At the GGA-PBE level, rhombohedral strontium nitride fluoride (No. 166) shows an electron effective mass of 0.33 m_e. As measured, BaSe2 (C2/c) has a volume of 33.10 Å³/atom (diffraction). According to LDA, BaSe2 (C2/c) has a volume of 30.7 Å³/atom. At the GGA-PBE level, a sheet of 1T-chromium ditelluride (layer number N = 1) shows a work function of 5.21 eV. According to HSE03, a monoclinic LiS2Sb(001) slab (No. 15) (10.9 Å thin film) (remark: doubtful: the k-points may have missed a band edge, or a crossing of bands) has a calculated smallest direct gap of 0.327 eV. According to r²SCAN, a monoclinic GeNiPtSi(100) slab (No. 4) (4.9 Å thin film) has a density of states within about 0.2 eV of the Fermi level of 0.349 states/eV per atom. At the GGA-PBEsol level, a neutral Sn vacancy in SnSi7 (Amm2) (32-atom cell, Sn-rich) shows a formation energy of 2.29 eV. According to r²SCAN, a neutral missing Sc atom (V_Sc) in tetragonal AlN2Sc (No. 123) (32 atoms/cell) (remark: doubtful: the moment doesn't fit the electron count, so bands are partly filled on this k-mesh) has a calculated widest gap near the Fermi level of 1.779 eV and a calculated gap between filled and empty levels of 0.000 eV. According to PBE+D3(BJ), Sb4Se3S3 (P2/m) has a lattice constant a of 6.844 Å, a lattice constant b of 3.953 Å, a lattice constant c of 9.481 Å, a density of 5.464 g/cm³, a mean distance to the nearest neighbour of 2.744 Å and a β of the conventional cell of 103.7 °. At the PBE+D3(BJ) level, monoclinic HfI8Zr (No. 3) shows a mean distance from Hf to its 6 nearest neighbours of 2.852 Å and a mean distance from Zr to its 6 nearest neighbours of 2.874 Å. At the r²SCAN level, a wurtzite aluminium phosphide(10-10) slab (No. 186) (13.4 Å thin film) shows an electron affinity of 3.81 eV. According to GGA-PBEsol, a trigonal Co2NiSi6(11-20) slab (No. 164) (5.7 Å thin film) has a mean distance to the nearest neighbour of 2.280 Å, a distance between the film's outermost nuclei of 3.834 Å and a shortest distance between two atoms of 2.265 Å. At the GGA-PBE level, an orthorhombic AgCuNiSn(100) slab (No. 31) (8.7 Å thin film) shows a work function of 4.53 eV. According to r²SCAN, Al substituting for Cd in CaCdGeP2 (P63mc) (1 in 6) (remark: doubtful: it includes the strain energy of another functional's geometry) has a substitution energy of -1.09 eV. At the GGA-PBEsol level, neutral antisite Si on the Mo sublattice (Si_Mo) in orthorhombic MoSi4W (No. 65) (48 atoms/cell) shows a density of states within about 0.4 eV of the Fermi level of 0.249 states/eV per atom. According to LDA, a Sb substitutional on Te (Sb_Te) (site 3 of 3) in trigonal Mo2SeTe3 (No. 156) (1 of 12 replaced) (remark: doubtful: it includes the strain energy of another functional's geometry) has a substitution energy of 1.08 eV. According to GGA-PBEsol, neutral antisite Ga on the In sublattice (Ga_In) in tetragonal GaIn2P3 (No. 119) (-1% biaxial strain in the (001) plane of the ordered structure, 30-atom supercell, referenced to the pure elements) has a formation energy of -0.40 eV. Experiment gives WC (P-6m2) a formation enthalpy of -40.16 kJ/mol (powder, 298.15 K, combustion calorimetry). According to PET-OMAD-S (machine-learned potential), hexagonal tungsten carbide (No. 186) has a formation energy of 0.52 eV/atom. At the GGA-PBEsol level, a rhombohedral CdPbS2(11-20) slab (No. 166) (6.0 Å thin film) shows an electron affinity of 4.20 eV. At the r²SCAN level, monoclinic Mg4O5Zn (No. 12) (remark: doubtful: it includes the strain energy of another functional's geometry) shows a formation energy of -2.75 eV/atom. In the lab, bulk MgO (rock-salt, Fm-3m) shows a band gap of 7.8 eV (approximate). At the r²SCAN level, a cubic magnesia(001) slab (No. 225) (10.5 Å thin film) shows a calculated band gap of 4.30 eV. At the LDA level, a sheet of orthorhombic BrGaS (No. 59) (layer number N = 1) shows an ionization potential of 6.56 eV. At the MACE-MPA-0 (machine-learned potential) level, a rhombohedral zinc silicon nitride(11-20) slab (No. 160) (7.7 Å thin film) shows a surface energy of 0.99 J/m2. At the LDA level, Al2AsP (P-4m2) shows a highest zone-centre vibration of the computed cell of 420.1 cm⁻¹ and an energy of mixing from AlP and AlAs in the F-43m structure of 6.304 meV/atom. According to r²SCAN, orthorhombic C2GeSi3 (No. 44) (remark: doubtful: it includes the strain energy of another functional's geometry) has a formation energy of 0.09 eV/atom.